Simulation summary

- spinel CdCr2S4 (Fd-3m, #227): optB86b-vdW spin moment per Cr atom 2.72 μB; vs measured: ordered moment 3 μB (normal cubic spinel, single crystal, for Cr, 2 K, SQUID magnetometry)
- orthorhombic SmCrO3: RPBE (remark: 4f moments left out) spin moment per Cr atom 2.31 μB
- spinel ZnCr2S4: HSEsol spin moment per Cr atom 2.80 μB
- Cr3B4 (Immm, #71): r2SCAN+D4 spin moment per Cr atom 1.52 μB
- CrF3 (R-3c, #167): r2SCAN+U spin moment per Cr atom 2.40 μB; vs measured: ordered moment 3 μB (for Cr, 4.2 K)
- MgCr2O4 (Cmcm, #63): r2SCAN+rVV10 spin moment per Cr atom 2.33 μB; vs measured: MgCr2O4 (phase not stated): ordered moment 2.63 μB (for Cr, 4.2 K)
- rock-salt CrN (Fm-3m, #225), based on the r2SCAN crystal structure: r2SCAN with its own U and V spin moment per Cr atom 2.56 μB; vs measured: ordered moment 2.4 μB (for Cr, in the orthorhombic phase below the Néel point, by neutron diffraction)
- CrSi (P213, #198): BLYP spin moment per Cr atom 0.54 μB
- alpha-Cr2O3: vdW-DF3-opt2 spin moment per Cr atom 2.17 μB; vs measured: ordered moment 2.8 μB (corundum, for Cr, neutron diffraction)
- monoclinic CrCl3: B3LYP (remark: it relaxed far from the starting structure) spin moment per Cr atom 2.77 μB; vs measured: CrCl3 (vacancy-ordered CdCl2 type): ordered moment 3 μB (for Cr)
- orthorhombic CrB: revPBE spin moment per Cr atom 0.00 μB
- marcasite CrSb2: AM05 spin moment per Cr atom 2.41 μB; vs measured: ordered moment 1.94 μB (marcasite/loellingite type, for Cr, 4 K, neutron diffraction)